Calculated properties

Within r²SCAN+D3(BJ), a neutral S-on-Se antisite in NbMoS2Se2 (P-6m2) (24-atom cell) is found to have a mean outward relaxation of the nearest neighbours around the defect of -0.026 Å and a maximum host-atom displacement of 0.059 Å.
A neutral Te-site vacancy in Sn3SeTe2 (P-3m1) (24-atom supercell, elemental reference states) was studied in DFT-PBEsol, where its ΔE_f equals 2.03 eV.
Within DFT-PBE, tantalum tetratelluride (P4/mcc) is found to have a C44 of 12.51 GPa, an isotropic Poisson ratio (VRH) of 0.247, a polycrystalline longitudinal sound velocity of 2.804 km s⁻¹, a transverse acoustic velocity v_T in polycrystalline form of 1.625 km s⁻¹ and a Debye temperature Θ_D from the average sound velocity of 171.9 K.
Sb at the Ge position (site 1 of 2) in SnGe2SiO8 (Imm2) (substituted fraction x = 1/6) was studied in PET-OMat-S (machine-learned potential), where its substitutional energy equals 1.54 eV.
In3P2Sb (P2) was studied in DFT (r2SCAN), where its calculated largest gap near E_F equals 0.325 eV and its calculated E_LUMO − E_HOMO equals 0.325 eV.
A neutral Ti-site vacancy in TiZrBa2O6 (Fm-3m) (40-atom supercell, elemental reference states) was studied in PET-OMat-S (machine-learned potential), where its ΔE_f equals 14.76 eV.
The (010) surface plane of VTi2CN2 (Immm) (6.2 Å thick) was studied in DFT-PBEsol, where its average nearest-neighbour interatomic distance equals 2.024 Å, its film thickness measured between the outermost atomic centers equals 4.295 Å and its shortest interatomic distance equals 1.891 Å.
Within EAM (force field), Al4CuPt (P4/mmm) is found to have an average volume per atom of 17.0 Å³/atom.
Within DFT-PBEsol, the (010) surface plane of NbTa2TiO8 (Imm2) (3.4 Å thick) is found to have a surface energy γ of 1.13 J/m2.
hcp gold was studied in DFT-PBEsol, where its average volume per atom equals 17.3 Å³/atom. As measured, it has a volume of 17.77 Å³/atom (diffraction).
Neutral Sb on the K site in K2Sb4S7 (C2/c) (26-atom supercell, elemental reference states) was studied in PET-OMat-S+D3(BJ) (machine-learned potential), where its ΔE_f equals 3.04 eV.
GeC3 (P-4m2) was studied in GFN1-xTB (tight binding), where its average volume per atom equals 8.6 Å³/atom.
A slab model of the (010) surface of Al3Zn2 (film thickness ~14 Å, {110}-oriented with respect to the parent cubic axes, Sn in place of the outermost Al) was studied in PBEsol+D3(BJ), where its vacuum work function equals 4.01 eV.
Within DFT-PBE, the (001) surface plane of nickel oxide (Fm-3m) (12.6 Å thick) (remark: not the ground state) is found to have an average nearest-neighbour interatomic distance of 2.057 Å, a film thickness measured between the outermost atomic centers of 10.52 Å and a shortest interatomic distance of 2.028 Å.
The (0001) surface plane of ordered Hf0.25Ti0.75 (P63/mmc) (4.7 Å thick) was studied in DFT-PBEsol, where its calculated band gap equals 0.00 eV.
CdHgZn2S4 (P3m1) was studied in vdW-DF-cx, where its hole effective mass (harmonic mean over directions) equals 0.308 m0.
Within DFT (LDA), BiSbBr6 (R3) is found to have a hole effective mass (harmonic mean over directions) of 7.471 m0.
zinc aluminate spinel (Fd-3m) was studied in DFT (LDA), where its average volume per atom equals 9.2 Å³/atom. Experimentally, ZnAl2O4 (Fd-3m) has a volume of 9.46 Å³/atom (diffraction).
A neutral In-site vacancy in CuPt-type In0.5Ga0.5As (28-atom supercell, elemental reference states) was studied in DFT-PBEsol, where its ΔE_f equals 2.82 eV.
Within PET-OMat-S (machine-learned potential), Cu at the Ni position in NiCo2Fe3 (P-3m1) (substituted fraction x = 1/6) is found to have a substitutional energy of 0.37 eV.
The (110) surface of zinc-blende GaP (F-43m) (11.7 Å film) was studied in PBE0@PBE, where its ionization potential (IP) equals 6.11 eV. Experiment gives it an ionisation energy of 5.98 eV (single crystal, (110) face, 1x1 surface).
Al at the Si position (site 4 of 4) in PdPt2IrSi4 (Pm) (with 6.25% aluminum) was studied in DFT-PBE, where its a equals 5.571 Å, its lattice parameter b equals 3.559 Å, its unit-cell parameter c equals 6.081 Å, its ⟨d⟩ from the doped site to its 8 NNs equals 2.630 Å and its atomic volume change ΔΩ/Ω_0 equals 0.258 %.
A slab model of the (10-10) surface of CuAl (film thickness ~7 Å, {211}-oriented with respect to the parent cubic axes, Ni in place of the outermost Cu) was studied in DFT-PBE, where its N(E) within ~0.2 eV of E_F equals 0.354 states/eV per atom.
Within PBE+D3(BJ), a two-dimensional structure of In3Se2S (Cm) (layer number N = 1) is found to have an average nearest-neighbour interatomic distance of 2.600 Å, a thickness between the outermost atoms of 5.485 Å, an a of 3.976 Å and a lattice parameter b of 20.63 Å.
Within DFT-PBE, W3HfO8 (P1) is found to have a heat of formation of -1.98 eV atom⁻¹.
The (100) surface plane of TiZrGeSi3 (C2) (8.6 Å thick) was studied in DFT (LDA), where its N(E) within ~0.2 eV of E_F equals 0.457 states/eV per atom.
Within DFT-PBEsol, the (110) surface plane of SnIn (P4/mmm) (11.7 Å thick) is found to have a vacuum work function of 4.07 eV.
Within DFT-PBE, ordered K0.5Na1.5Se (P-4m2) is found to have a bulk modulus B_0 of 21 GPa.
Within DFT-PBE, the (11-20) surface plane of ordered Cd0.5Zn0.5S (R3m) (3.9 Å thick) is found to have a calculated E_g^dir of 2.613 eV.
The (11-20) surface plane of delafossite RhAgO2 (9.3 Å thick) was studied in DFT-PBE, where its surface energy γ equals 1.20 J/m2.
A substitutional Au dopant in ruthenium (with 2.78% gold) was studied in DFT-PBEsol, where its N(E) within ~0.4 eV of E_F equals 0.795 states/eV per atom.
A neutral C-site vacancy (next to 3 Ge and 1 Si) in GeSi2C3 (P3m1) (24-atom supercell, elemental reference states) was studied in DFT-PBE, where its ΔE_f equals 2.36 eV.